DFT results

C2CrTa in R-3m, spin-restricted / DFT-LDA (remark: doubtful: it includes the strain energy of another functional's geometry) / ΔE vs. ferromagnetic start: -9.67 meV per Cr atom
LiNbO3-type ZnGeO3 in R3c, +2% biaxial strain in the (10-10) plane / GLLB-SC / hole eff. mass (directional harmonic avg.): 2.601 m0
Cs2S3 in Cmc21, +5.4% shear deformation between [010] and [001] / r2SCAN+rVV10 / energy relative to the unstrained structure: 2.075 meV per atom / σ_shear: 0.368 GPa
C6Hf5Nb in C2/m, -1% (001) biaxial strain / r²SCAN / calculated bandgap: 0.00 eV
O9Te2V2 in Fdd2, +1% (001) biaxial strain / PET-MAD-S 1.6 (machine-learned potential) / mean atomic volume: 13.5 Å^3/atom; vs lab value: unstrained O9Te2V2 (Fdd2): volume 13.21 Å³/atom (diffraction)
LaPtBi in F-43m, on the lattice of LuPtBi / GGA-PBE (remark: without LO-TO splitting) / ω_max(Γ): 164 cm-1
CaMg4Y in P-6m2 / WC / density of states within about 0.4 eV of the Fermi energy: 0.828 states/eV per atom
HfSe4Sn in P2/m / PBE+D3(BJ) / formation energy per atom: -0.79 eV per atom